Calculated properties

| Compound | Space group | Case | Method | Remark | Result | experimental value |
|---|---|---|---|---|---|---|
| Pb$_2$WO$_5$ | Cc, no. 9 | - | r2SCAN+rVV10 | - | formation energy per atom -1.90 eV/atom | - |
| Sc$_4$GeP$_3$ | Pm$\bar{3}$m, no. 221 | - | r2SCAN meta-GGA | - | V/N 19.3 A^3/atom | - |
| Zr$_{12}$Si$_8$SeS$_3$ | P2$_1$/m, no. 11 | - | r2SCAN meta-GGA | - | mass per unit volume 5.77 g/cm^3; decomposition energy ΔE$_d$ (compound minus competing phases) 40 meV per atom; atomization energy per atom 6.08 eV/atom; electronic DOS g(E$_F$) 0.33 per eV per atom | - |
| Pt2AuSn2Te2 | P-3m1 | - | r2SCAN meta-GGA | - | mass per unit volume 10.84 g/cm^3; decomposition energy ΔE$_d$ (compound minus competing phases) 92 meV per atom; atomization energy per atom 4.09 eV/atom; electronic DOS g(E$_F$) 0.37 per eV per atom | - |
| rutile GeO$_2$ | - | start: r²SCAN | GW (G0W0 from r2SCAN) | - | calculated bandgap 4.40 eV | band gap = 4.68 eV (rutile) |
| Pb3CuRu4O14 | R-3m | (21-31) surface | r2SCAN meta-GGA | - | specific surface energy 1.02 J m⁻² | - |
| Ca$_3$ZnC | Pm$\bar{3}$m, no. 221 | - | r2SCAN meta-GGA | - | V/N 25.8 A^3/atom | - |
| Cs$_2$SrCaBr$_6$ (100) | P2$_1$/c, no. 14 | - | r2SCAN meta-GGA | - | specific surface energy 0.24 J m⁻² | - |
| Fe$_3$Si | P6$_3$/mmc, no. 194 | - | r2SCAN meta-GGA | - | formation energy per atom -0.16 eV/atom | Fe3Si (Fm-3m): formation enthalpy = -93.72 kJ/mol |
| Rb2PrTe2I | P-3m1 | - | r2SCAN+rVV10 | - | formation energy per atom -1.67 eV/atom | - |
| BiScO2(OH)2 | Cm | scheme: MBD-FI, parts: layers | HSE06+MBD-FI (on r2SCAN+D4's structures) | - | HSE06 exfoliation energy per unit area with many-body dispersion (MBD-FI) 55.9 meV Å⁻² | - |
| Li$_2$CuPSe$_4$ (100) | I$\bar{4}$, no. 82 | - | r2SCAN meta-GGA | - | specific surface energy 0.37 J m⁻² | - |
| Cu$_2$Ga (11$\bar{2}$1) | P$\bar{6}$2m, no. 189 | - | RPBE | on the second side of (11−21), nearest to Cu and Ga | E$_a$(CO$_2$(g) dissociative adsorption, RPBE) 1.37 eV; RPBE energy of the CO$_2$ dissociation transition state relative to the gas-phase molecule and clean surface 1.37 eV; final-state energy E$_{FS}$ for CO$_2$ dissociation (adjacent fragments, RPBE) 0.98 eV | - |
| HfSnS3 | P21/m | - | HSE06+D3 | - | formation energy per atom -1.24 eV/atom | - |
| La$_2$AcS$_4$ | Cmcm, no. 63 | - | DFT (PBEsol) | - | formation energy per atom -2.18 eV/atom | - |
| Dy$_2$Os$_2$Sn | C2/c, no. 15 | - | DFT (PBEsol) | - | formation energy per atom -0.34 eV/atom | - |
| HfFeCo | Imma | (121) surface | r2SCAN meta-GGA | - | vacuum work function 4.12 eV | - |
| rhombohedral Fe$_2$(SO$_4$)$_3$ | - | - | r2SCAN meta-GGA | - | V/N 12.9 A^3/atom | volume = 12.75 Å³/atom (diffraction) |
| V$_4$Ni$_{12}$Cu$_3$Zn (001) | P2$_1$/m, no. 11 | - | RPBE | on (001), next to Cu | E$_a$(H$_2$(g) dissociative adsorption, RPBE) 0.54 eV; RPBE energy of the H$_2$ dissociation transition state relative to the gas-phase molecule and clean surface 0.54 eV; final-state energy E$_{FS}$ for H$_2$ dissociation (adjacent fragments, RPBE) -0.06 eV | - |
| ScZr3C3 | C2/m | - | r2SCAN+rVV10 | - | calculated bandgap 0.00 eV | - |
| Cs$_2$LaPd$_5$As$_2$ | I4/mmm, no. 139 | - | r2SCAN meta-GGA | - | formation energy per atom -0.68 eV/atom | - |
| CeYN$_2$ | R$\bar{3}$m, no. 166 | - | DFT (PBEsol) | - | formation energy per atom -1.69 eV/atom | - |
| Lu$_3$Ru$_2$In (001) | Cmcm, no. 63 | - | r2SCAN+rVV10 | - | vacuum work function 3.14 eV | - |
| NaNb9C6Se6 | P-31m | - | r2SCAN meta-GGA | - | V/N 16.5 A^3/atom | - |
| MgTi$_2$ON$_2$ | P4/nmm, no. 129 | - | r2SCAN meta-GGA | - | bulk modulus 238 GPa | - |
| La$_2$Ni$_2$Ir | C2/m, no. 12 | - | r2SCAN meta-GGA | - | magnetization M 0.00 Bohr magnetons per atom | - |
| TbNi2Si3 | I4/mmm | - | r2SCAN meta-GGA | 4f moments left out; the magnetic order is undecided | magnetization M 0.07 Bohr magnetons per atom | - |
| YAl$_{15}$N$_{16}$ | Pmm2, no. 25 | - | HSE06 hybrid DFT | - | calculated band gap including spin-orbit coupling 3.74 eV | - |
| CaCu2In | Fm-3m | (111) surface | r2SCAN meta-GGA | - | specific surface energy 0.76 J m⁻² | - |
| Gd$_{12}$Ga$_4$O$_{23}$ | Pm, no. 6 | - | r2SCAN meta-GGA | - | formation energy per atom -3.31 eV/atom | - |
| InGaTe$_2$ (10$\bar{1}$4) | R3m, no. 160 | - | r2SCAN+rVV10 | - | specific surface energy 0.25 J m⁻² | - |
| (HBr)(HI) | Pmn2$_1$, no. 31 | - | derived from HSE06, and from the study of self-trapping (r2SCAN+rVV10, with the carrier's self-interaction removed), with any spin-orbit correction | - | calculated separation of the self-trapped hole level from the CBM (any SOC correction included in the gap) 3.38 eV | - |